Formula & Space group & System & observed & Functional & Remark & Result \\
\hline
rhombohedral Mg$_{2}$CdZn$_{2}$Te$_{5}$ & R3m, #160 & - & - & DFT (LDA) & - & E$_{form}$ -0.54 eV/atom \\
tetragonal NaLi$_{2}$AgI$_{4}$ & I-42m, #121 & - & - & mBEEF & - & mean atomic volume 36.0 Å3/atom \\
CsSnFBr2 & P21/m & - & - & r2SCAN+SOC & - & E$_{form}$ -1.89 eV/atom \\
KTlS3 & Cmc21 & +2.25% shear strain between [001] and [010] & - & DFT-r2SCAN & - & calculated energy band gap 1.15 eV \\
monoclinic TeO$_{2}$ & C2, #5 & +3% isotropic strain within the (100) plane & unstrained TeO2 (alpha-TeO2 tetragonal, P41212): highest zone-centre phonon = 784 cm⁻¹ (single crystal, polarized Raman) & DFT-PBEsol & doubtful: it relaxed to a cell whose proportions differ from the given one's by over 8%; without LO-TO splitting & maximum zone-center phonon frequency (no LO-TO splitting) 705 cm-1 \\
tetragonal CdGeN$_{2}$ & I-42d, #122 & - & - & DFT-HSE06 & - & calculated energy band gap 2.05 eV \\
triclinic SiAsS & P-1, #2 & ε_[100] = -1.2%, uniaxial & - & rev-vdW-DF2 & - & calculated E$_{g}$ (direct) 1.705 eV \\
orthorhombic BeCdSeTe & Pmm2, #25 & +1.5% isotropic strain within the (100) plane & - & DFT-PBEsol & - & mean atomic volume 25.2 Å3/atom \\